Simulation summary

r²SCAN gives Mo4Cr2TlO17 (P-3m1, No. 164) a largest local magnetic moment (spin contribution) of 1.980 Bohr magnetons. AM05 predicts that TiPt3Si4 (Pm, No. 6) (remark: doubtful: it includes the strain energy of another functional's geometry) has a ΔHf of -0.68 eV/atom. PET-OMAD-S (machine-learned potential) predicts that Sn2N2S (P6_3/mmc, No. 194) has a V/N of 14.9 A^3/atom. PET-OMat-S (machine-learned potential) predicts that CuBiOTe (P4/nmm, No. 129) has a V/N of 20.0 A^3/atom. GGA-PBEsol predicts that Pb6C5Ge (P3m1, No. 156) (at 4.5 GPa) has a length of lattice vector a of 3.724 Å, a unit cell dimension c of 19.11 Å, a volumetric mass density of 9.952 g cm⁻³, a mean nearest-neighbour (NN) spacing of 2.285 Å and a Pb-site bond distance averaged over the first neighbor shell of 2.266 Å. r²SCAN gives AgBiO2 (R-3m, No. 166) (+1.5% biaxial strain in the (0001) plane) a directionally averaged hole effective mass (harmonic mean) of 1.487 m_0, a strain energy of 2.934 meV per atom and a ⟨σ∥⟩ (tension positive) of 1.690 GPa. GGA-PBEsol predicts that Cu5CoSn2 (Pmm2) (at 5 GPa) has a DOS at the Fermi level of 0.523 states/eV per atom. vdW-DF2 gives MoReS2Te2 (P3m1) (+1.6% uniaxial strain along [0001]) an electronic density of states near the Fermi level (within about 0.2 eV) of 0.450 states/eV per atom. HSE06@PBE gives ZrGe2SiO8 (Cmmm, No. 65) (+1.6% biaxial strain in the (001) plane, other dimensions held) a calculated bandgap of 3.80 eV. GGA-PBE predicts that GaAlPSb (R3m, No. 160) has a V/N of 25.4 A^3/atom. GGA-PBEsol predicts that HfZrTi2O8 (C222, No. 21) (+1.6% uniaxial strain along [001]) has a V/N of 12.7 A^3/atom. As measured, GaAl2N3 (alloy, P63mc) has a band gap of 4.87 eV (film, optical transmittance and reflectance). MS2 predicts that GaAl2N3 (Cm) (Cm order with 44% unlike pairs) has a calculated bandgap of 3.58 eV. GLLB-SC gives ordered Sc0.5Ga0.5N (P3m1, No. 156) a calculated bandgap of 2.46 eV. Experimentally, CdO (Fm-3m) has an optical gap of 2.5 eV. optB88-vdW predicts that CdO (F-43m) has a calculated bandgap of 0.00 eV. In the lab, unstrained Na2SiO3 (Cmc21) shows a refractive index of 1.52 (at 589 nm). GGA-PBEsol gives Na2SiO3 (Cmc21) (+2% biaxial strain in the (010) plane, other dimensions held) a min. optical phonon freq. at Γ (imag. as negative) of 135.9 cm^-1, a direction-averaged optical dielectric constant of 2.442 and a polarization-averaged long-wavelength refractive index of 1.563. PW91 predicts that a two-dimensional crystal of CeOTe (remark: doubtful) has an electronic density of states near the Fermi level (within about 0.2 eV) of 0.839 states/eV per atom.